MgCd2S3 [P3m1], -3% biaxial strain in the (0001) plane; r2SCAN; a-axis lattice constant: 3.995 Å; cell length c: 20.57 Å; ρ: 4.034 g/cm3; average nearest-neighbour interatomic distance: 2.481 Å; shortest S nearest-neighbour distance: 2.441 Å; maximum first-shell S–neighbour separation r_max: 2.530 Å
Ta₃C₂ [#166]; r2SCAN; a-axis lattice constant: 3.135 Å; cell length c: 22.41 Å; ρ: 14.80 g/cm3; average nearest-neighbour interatomic distance: 2.189 Å
Sn₃SeS₅ [#146], under uniaxial strain of -2.25% in the [11-20] direction; r2SCAN+D3(BJ); a-axis lattice constant: 6.378 Å; cell length c: 18.16 Å; ρ: 4.706 g/cm3; average nearest-neighbour interatomic distance: 2.556 Å; shortest Sn nearest-neighbour distance: 2.540 Å; maximum first-shell Sn–neighbour separation r_max: 2.685 Å
CaBi₂O₆ [#162], -0.5% biaxial strain parallel to (0001); HSE06; a-axis lattice constant: 5.476 Å; cell length c: 5.071 Å; ρ: 6.987 g/cm3; average nearest-neighbour interatomic distance: 2.127 Å; shortest Ca nearest-neighbour distance: 2.422 Å; maximum first-shell Ca–neighbour separation r_max: 2.422 Å
PbZnTe₂ [#8]; rVV10; a-axis lattice constant: 7.621 Å; b: 4.399 Å; cell length c: 8.867 Å; ρ: 6.154 g/cm3; average nearest-neighbour interatomic distance: 2.810 Å; Te–neighbour distance averaged over the 3 closest atoms: 2.831 Å
4H-Ge [P63/mmc], -0.8% uniaxial strain along [11-20]; HSE06; a-axis lattice constant: 4.010 Å; cell length c: 13.17 Å; ρ: 5.286 g/cm3; average nearest-neighbour interatomic distance: 2.451 Å; shortest Ge nearest-neighbour distance: 2.451 Å; maximum first-shell Ge–neighbour separation r_max: 2.476 Å; vs expt.: unstrained Ge (4-layer polytype, P63/mmc): a = 3.99, c = 13.107 Å (powder X-ray diffraction refinement); unstrained Ge (diamond, Fd-3m): density = 5.32 g/cm³ (298 K)
chalcopyrite MgSiAs₂, +3% biaxial strain parallel to (001); HSE06; a-axis lattice constant: 6.098 Å; cell length c: 10.21 Å; ρ: 3.537 g/cm3; average nearest-neighbour interatomic distance: 2.439 Å; shortest Mg nearest-neighbour distance: 2.662 Å; maximum first-shell Mg–neighbour separation r_max: 2.662 Å; vs expt.: unstrained MgSiAs2 (I-42d): a = 5.908, c = 10.6 Å
Rb₂Ga₂SiGe [#187], +3% biaxial strain parallel to (0001); HSE06; a-axis lattice constant: 4.348 Å; cell length c: 11.57 Å; ρ: 3.604 g/cm3; average nearest-neighbour interatomic distance: 2.948 Å; shortest Ge nearest-neighbour distance: 2.511 Å; maximum first-shell Ge–neighbour separation r_max: 2.511 Å
B1 CaTe; PBEsol; a-axis lattice constant: 6.292 Å; ρ: 4.471 g/cm3; average nearest-neighbour interatomic distance: 3.146 Å; Ca–neighbour distance averaged over the 6 closest atoms: 3.146 Å; vs expt.: a = 6.34 Å (rock-salt, 298 K), density = 4.33 g/cm³ (B1)
Si₅C [#156], external pressure of 4 GPa; r2SCAN; a-axis lattice constant: 3.546 Å; cell length c: 8.912 Å; ρ: 2.608 g/cm3; average nearest-neighbour interatomic distance: 2.109 Å; shortest C nearest-neighbour distance: 1.901 Å; maximum first-shell C–neighbour separation r_max: 2.118 Å
HgZn₇S₈ [#156]; r2SCAN; a-axis lattice constant: 3.844 Å; cell length c: 25.35 Å; ρ: 4.681 g/cm3; average nearest-neighbour interatomic distance: 2.341 Å
Y₂NiCuC [#123]; r2SCAN; a-axis lattice constant: 4.945 Å; cell length c: 3.610 Å; ρ: 5.871 g/cm3; average nearest-neighbour interatomic distance: 2.323 Å
Bi₂AsS₂ [#12]; r2SCAN; a-axis lattice constant: 10.98 Å; b: 4.075 Å; cell length c: 12.89 Å; ρ: 6.961 g/cm3; average nearest-neighbour interatomic distance: 2.558 Å; β (conventional cell): 112.8 degrees
YPd [#63]; r2SCAN; a-axis lattice constant: 3.749 Å; b: 10.49 Å; cell length c: 4.545 Å; ρ: 7.261 g/cm3; average nearest-neighbour interatomic distance: 2.901 Å
ZrWCoSi₂ [#119]; r2SCAN; a-axis lattice constant: 3.743 Å; cell length c: 10.87 Å; ρ: 8.509 g/cm3; average nearest-neighbour interatomic distance: 2.477 Å; shortest Zr nearest-neighbour distance: 2.888 Å; maximum first-shell Zr–neighbour separation r_max: 2.888 Å
Ag2GeSiS4 [Fmm2]; r2SCAN; a-axis lattice constant: 7.046 Å; b: 8.782 Å; cell length c: 11.13 Å; ρ: 4.290 g/cm3; average nearest-neighbour interatomic distance: 2.276 Å
thortveitite (Sc2Si2O7) [C2/m], at 3 GPa; r2SCAN; a-axis lattice constant: 6.495 Å; b: 8.452 Å; cell length c: 4.669 Å; ρ: 3.426 g/cm3; average nearest-neighbour interatomic distance: 1.704 Å; shortest Sc nearest-neighbour distance: 2.080 Å; vs expt.: Sc2Si2O7 (C2/m): a = 6.503, b = 8.498, c = 4.682 Å (structure refinement, on the paper's own axes); Sc2Si2O7 (C2/m) at ambient pressure: density = 3.39 g/cm³
In₃Ga₃AlSb₇ [#160]; r2SCAN; a-axis lattice constant: 4.470 Å; cell length c: 76.79 Å; ρ: 5.372 g/cm3; average nearest-neighbour interatomic distance: 2.704 Å
Hf3SnO8 [I-42m]; r2SCAN; a-axis lattice constant: 5.066 Å; cell length c: 10.49 Å; ρ: 9.651 g/cm3; average nearest-neighbour interatomic distance: 2.029 Å; shortest Hf nearest-neighbour distance: 2.056 Å
CsKLi₂Se₂ [#99]; r2SCAN; a-axis lattice constant: 4.562 Å; cell length c: 7.936 Å; ρ: 3.456 g/cm3; average nearest-neighbour interatomic distance: 2.905 Å
Cs3AuO [P63/mmc]; r2SCAN; a-axis lattice constant: 7.858 Å; cell length c: 7.067 Å; ρ: 5.376 g/cm3; average nearest-neighbour interatomic distance: 3.026 Å; Au–neighbour distance averaged over the 12 closest atoms: 4.091 Å; vs expt.: a = 7.83, c = 7.06 Å (diffraction)
Ir8PdPt [P4/m]; r2SCAN; a-axis lattice constant: 6.100 Å; cell length c: 3.858 Å; ρ: 21.28 g/cm3; average nearest-neighbour interatomic distance: 2.690 Å
wurtzite BAs [#186], external pressure of 4 GPa; r2SCAN; a-axis lattice constant: 3.337 Å; cell length c: 5.530 Å; ρ: 5.338 g/cm3; average nearest-neighbour interatomic distance: 2.049 Å; shortest B nearest-neighbour distance: 2.049 Å; maximum first-shell B–neighbour separation r_max: 2.068 Å; vs expt.: BAs (zincblende, F-43m) at ambient pressure: density = 5.22 g/cm³ (300 K)
L12 FePd3 [Pm-3m]; r2SCAN; a-axis lattice constant: 3.860 Å; ρ: 10.83 g/cm3; average nearest-neighbour interatomic distance: 2.729 Å; Pd–neighbour distance averaged over the 12 closest atoms: 2.729 Å; vs expt.: a = 3.848 Å (L1_2)